Calculated properties

| Formula | Space group | Case | Theory | Remark | Result | measured |
|---|---|---|---|---|---|---|
| Hf2TiC2O | I4/mmm | - | r²SCAN | - | density of states within about 0.2 eV of the Fermi level 0.313 states/eV per atom | - |
| ordered Mg₀.₅Zn₀.₅O | No. 156 | at p = 4 GPa | GGA-PBEsol | - | lattice constant a 3.242 Å; lattice constant c 5.064 Å; density 4.384 g/cm³; mean distance to the nearest neighbour 1.955 Å; shortest distance from Zn to its first shell of neighbours 1.964 Å; longest distance from Zn to its first shell of neighbours 1.966 Å | - |
| CrN | I4/mmm | at 2.5 GPa | GGA-PBEsol | - | lattice constant a 2.875 Å; lattice constant c 4.047 Å; density 6.551 g/cm³; mean distance to the nearest neighbour 2.023 Å; shortest distance from N to its first shell of neighbours 2.023 Å; longest distance from N to its first shell of neighbours 2.033 Å | CrN (fcc, Fm-3m) at ambient pressure: density = 6.12 g/cm³ |
| ZnS | P63mc | +0.8% biaxial strain in the (11-20) plane | Stillinger-Weber (force field) | - | volume 19.9 Å³/atom | unstrained ZnS (16-layer polytype, P63mc): volume = 19.78 Å³/atom (diffraction) |
| half-Heusler TiNiSi | - | - | PET-OMat-S (machine-learned potential) | - | shear modulus (Hill average) 90.14 GPa; Young's modulus (Hill average) 222.3 GPa; elastic constant C11 256.3 GPa; elastic constant C12 80.24 GPa; elastic constant C44 91.58 GPa; Poisson's ratio (Hill average) 0.233 | - |
| NbWO4 | Cmmm | at 2 GPa | GGA-PBE | - | density of states within about 0.2 eV of the Fermi level 0.491 states/eV per atom | - |
| InAlGa2As2Bi2 | Pm | +1.2% shear strain between [001] and [010] | GGA-PBEsol | - | mean distance to the nearest neighbour 2.554 Å; shortest distance from Al to its first shell of neighbours 2.474 Å; longest distance from Al to its first shell of neighbours 2.730 Å | - |
| bixbyite In2O3 | Ia-3 | -3% biaxial strain in the (001) plane | HSE06@PBE | - | calculated band gap 2.60 eV | unstrained In2O3 (Ia-3): band gap = 2.6 eV |
| NiAu₂Sn | No. 216 | - | r²SCAN | - | density of states within about 0.2 eV of the Fermi level 0.543 states/eV per atom; mean Fermi velocity 6.506 10⁵ m/s | - |
| PbMgSe₂ | No. 8 | - | rev-vdW-DF2 | - | mean electron mass 0.14 m_e | - |
| zinc-blende BP | F-43m | -1.2% biaxial strain in the (110) plane | GGA-PBEsol | - | volume 11.3 Å³/atom | unstrained BP (F-43m): volume = 11.77 Å³/atom (diffraction) |
| MgZr₂O₅ | No. 63 | +1.5% biaxial strain parallel to (001) | MACE-MPA-0 (machine-learned potential) | - | energy relative to the unstrained cell 5.491 meV/atom; mean in-plane stress, positive in tension 4.093 GPa | - |
| Mn₆FeCu | No. 200 | - | r²SCAN | doubtful | bulk modulus 292 GPa | - |
| Hf₃Ni₂Si₃ | No. 63 | ε_biax = +1.6% in the (010) plane, all other strains zero | GGA-PBEsol | - | density of states within about 0.4 eV of the Fermi level 0.536 states/eV per atom; energy relative to the unstrained cell 9.298 meV/atom; mean in-plane stress, positive in tension 6.123 GPa | - |
| alpha-germanium monotelluride | - | -1% biaxial strain parallel to (112̄0) | GGA-PBEsol | - | lowest optical phonon at the zone centre (negative if imaginary) 68.77 cm⁻¹ | - |
| TiMoN | No. 74 | - | GGA-PBEsol | - | density of states within about 0.4 eV of the Fermi level 0.575 states/eV per atom | - |
| YSc₂In₂N₅ | No. 71 | ε_biax = +2% in the (100) plane, all other strains zero | GGA-PBEsol | - | hole mass (harmonic mean over directions) 0.426 m_e; energy relative to the unstrained cell 12.92 meV/atom; mean in-plane stress, positive in tension 8.245 GPa | - |
| NaCl-type zirconium monoarsenide | - | +1% biaxial strain parallel to (001) | GGA-PBE | doubtful | energy relative to the unstrained cell 3.294 meV/atom | - |
| Ba3ZrTi2O9 | Pmm2 | +1% uniaxial strain along [001] | GGA-PBEsol | - | longest distance from Ti to its first shell of neighbours 2.030 Å; mean transverse strain -0.211 % | - |
| CoAs | Pnma | +1.5% biaxial strain in the (001) plane | PW91 | - | net moment 0.10 μB/atom | - |
| Cu2BiS3 | P21/c | +1.5% uniaxial strain along [100] | GGA-PBEsol | - | volume 21.1 Å³/atom | - |
| Ag₂PtF₆ | No. 164 | - | GGA-PBE | - | density 6.901 g/cm³; mean distance to the nearest neighbour 2.131 Å; lattice constant a 5.757 Å; lattice constant c 4.399 Å; mean distance from the Ag site to its 12 nearest neighbours 2.815 Å | - |
| ordered W₀.₅Mo₀.₅S₁.₂₅Se₀.₇₅ | No. 156 | - | PBE+D3(BJ) | - | lattice constant a 3.198 Å; lattice constant c 24.68 Å; density 7.269 g/cm³; mean distance to the nearest neighbour 2.448 Å; shortest distance from S to its first shell of neighbours 2.409 Å; longest distance from S to its first shell of neighbours 2.411 Å | - |
| CdHgZnTe3 | Imm2 | - | GGA-PBEsol | - | bulk modulus 44 GPa | - |